First-principles data

- MgHf4N5 (space group I4/m), (110) surface, 10.0 Å film: DFT-HSE06 theoretical E_gap 0.00 eV
- keithconnite (Pd20Te7), iodine dopant on a tellurium site (12-fold site), substituted fraction x = 1/14: DFT-HSE06 substitution energy 1.53 eV
- CoPt3, (111) film, about 11 Å thick, with Ti for the outermost Co: DFT-PBEsol density of electronic states g(E) within roughly 0.2 eV on either side of the Fermi level 1.443 states/eV per atom, spin polarization P close to the Fermi level -28.61 %, largest local spin magnetic moment μ_spin 2.044 μB
- BaRhPd2Ga4 (space group R-3m), (11-20) surface plane, 8.5 Å slab: vdW-DF-cx (remark: doubtful: it includes the strain energy of another functional's geometry) specific surface energy 1.12 J m-2
- KMnCl3 (space group P4/mbm), (100) surface, 10.3 Å film: BLYP (remark: not the ground state) VBM depth below vacuum 5.07 eV
- TiW8 (space group I4/mmm), (100) surface plane, 9.5 Å slab: DFT-r2SCAN specific surface energy 4.37 J m-2
- VCo3 (space group P63/mmc): MACE-MPA-0 (machine-learned potential) volume per atom 11.0 Å³/atom [lab value: VCo3 (P6/mmm): volume 11.21 Å³/atom (diffraction)]
- Sn2SbSe4 (space group Fdd2), (100) surface, 6.9 Å film: DFT-r2SCAN work function 5.39 eV